Computed values

HSE06 run on LiScC [F4̄3m], uniaxial strain ε = -2% along [111] finished: calculated bandgap = 1.67 eV
r²SCAN run on γ-GaSe finished: calculated bandgap = 1.49 eV; vs experiment: band gap 2.1 eV (Photoluminescence)